Calculated properties

tetragonal Fr2NiH4 (space group No. 136) was studied in HSE06 hybrid DFT, where its calculated min. direct gap equals 3.51 eV, its calculated electronic band gap Eg with SOC included equals 3.42 eV and its calculated smallest same-k valence-to-conduction gap with SOC equals 3.47 eV.
Within HSE06 hybrid DFT, monoclinic Ca2YOsO6 (space group No. 14) is found to have a calculated min. direct gap of 2.62 eV.
orthorhombic Ca2CdSb2 (space group No. 36) was studied in r2SCAN+rVV10, where its calculated min. direct gap equals 0.82 eV and its calculated electronic band gap Eg with SOC included equals 0.43 eV.
Within HSE06 hybrid DFT, hexagonal BaNdZn3GaO7 (space group No. 186) (remark: 4f levels left out) is found to have a calculated min. direct gap of 3.92 eV.
triclinic LaInSn2Cl8 (space group No. 2) was studied in r2SCAN+rVV10, where its calculated min. direct gap equals 3.26 eV and its calculated electronic band gap Eg with SOC included equals 2.94 eV.
Within HSE06 hybrid DFT, BaSi7P10 (space group P1) is found to have a calculated min. direct gap of 1.49 eV and a calculated electronic band gap Eg with SOC included of 1.38 eV.
Within HSE06 hybrid DFT, trigonal Cs3As2F9 (space group No. 164) is found to have a calculated min. direct gap of 4.89 eV and a calculated electronic band gap Eg with SOC included of 4.71 eV.
triclinic C26H22N4O10Zn2 (space group No. 2) was studied in r2SCAN+rVV10, where its calculated min. direct gap equals 3.00 eV.
Within HSE06 hybrid DFT, CoSn2F11 (space group Ibam) is found to have a calculated min. direct gap of 3.23 eV and a calculated electronic band gap Eg with SOC included of 3.22 eV.
Experiment gives Ag2SnTe3 (phase not stated) a band gap of 0.08 eV (electrical). Within HSE06 hybrid DFT, orthorhombic Ag2SnTe3 (space group No. 43) is found to have a calculated min. direct gap of 0.30 eV, a calculated electronic band gap Eg with SOC included of 0.12 eV and a calculated smallest same-k valence-to-conduction gap with SOC of 0.12 eV.
When GaAs0.75P0.25 (alloy, F-43m) is measured, the band gap is 1.72 eV (film, photoluminescence). cubic ordered GaAs0.75P0.25 (space group No. 215) was studied in GW (G0W0@r2SCAN), where its calculated min. direct gap equals 1.79 eV, its Z factor at the valence band edge equals 0.78, its QP renormalization factor Z_CBM equals 0.79, its calculated electronic band gap Eg with SOC included equals 1.70 eV and its calculated smallest same-k valence-to-conduction gap with SOC equals 1.70 eV.
Within HSE06 hybrid DFT, rhombohedral TlHoF6 (space group No. 148) (remark: 4f levels left out) is found to have a calculated min. direct gap of 6.50 eV, a calculated electronic band gap Eg with SOC included of 6.04 eV and a calculated smallest same-k valence-to-conduction gap with SOC of 6.50 eV.